First-principles data

compound & space group & theory & calculated energy band gap [eV] & measured \\
\hline
CaRu$_2$O$_6$ & P$\bar{3}$1m & r2SCAN+rVV10 & 1.08 & - \\
Bi$_{25}$VO$_{40}$ & C2 & DFT-HSE06 & 2.96 & - \\
tungsten sulfoselenide & P321 & DFT-HSE06 & 1.67 & WSeS (P3m1): optical gap 1.84 eV (film, 1 layer, photoluminescence band centre) \\
Na$_8$Si$_7$O$_{18}$ & R$\bar{3}$m & DFT-r2SCAN & 5.40 & - \\
Ir$_4$Si$_3$Te & P2$_1$/c & DFT-r2SCAN & 0.00 & - \\
MgCdBe$_2$S$_4$ & P222$_1$ & DFT-HSE06 & 4.05 & - \\
NaSi$_2$N$_3$ & Cmc2$_1$ & DD-RSH-CAM & 6.78 & - \\
Ba5In3HfTa3O18 & P-1 & G0W0 with spin-orbit coupling & 4.63 & - \\
YO(OH) & P21/m & DFT-HSE06 & 5.78 & - \\
GdPaZr$_4$O$_{12}$ & C2/m & DFT-HSE06 & 4.65 & - \\
Ra$_9$Hg$_2$Se$_9$ & I4/mmm & DD-r2SCANH with r2SCAN's spin-orbit coupling & 1.93 & - \\
Ca9CdO10 & Cmmm & DFT-r2SCAN & 2.98 & - \\
Sc$_3$B$_4$Br & R$\bar{3}$m & DFT-r2SCAN & 0.00 & - \\
Rh$_6$Pd$_2$Zn$_6$Te & P$\bar{4}$m2 & DFT-HSE06 & 0.00 & - \\
MgZr$_8$Al$_2$Pb$_3$SnN$_4$ & Pm & DFT-r2SCAN & 0.00 & - \\
Ag$_{23}$PbHgO$_4$(PO$_4$)$_7$ & P1 & r2SCANh & 1.08 & - \\
CaMg$_2$AlN$_3$ & P6$_3$mc & DFT-HSE06 & 2.80 & CaMg2AlN3 (hexagonal layered, split Al site, P63/mmc): band gap 3.54 eV (powder, 300 K, diffuse reflection spectroscopy) \\
YWO4 & Cmmm & DFT-HSE06 & 2.07 & - \\
CuSiB$_6$ & Cmce & DFT-HSE06 & 1.52 & - \\
TiSi$_{17}$N$_{24}$ & Pm & DFT-HSE06 & 3.40 & - \\
BeS & Pc & DFT-r2SCAN & 2.38 & BeS (F-43m): band gap 5.5 eV \\
SrLaAlGeO$_6$ & R3 & SCAN & 4.11 & - \\
KYPt7 & R-3m & DFT-r2SCAN & 0.00 & - \\
Li$_8$Ge$_2$TeSe$_7$ & P2$_1$/m & DFT-HSE06 & 2.34 & - \\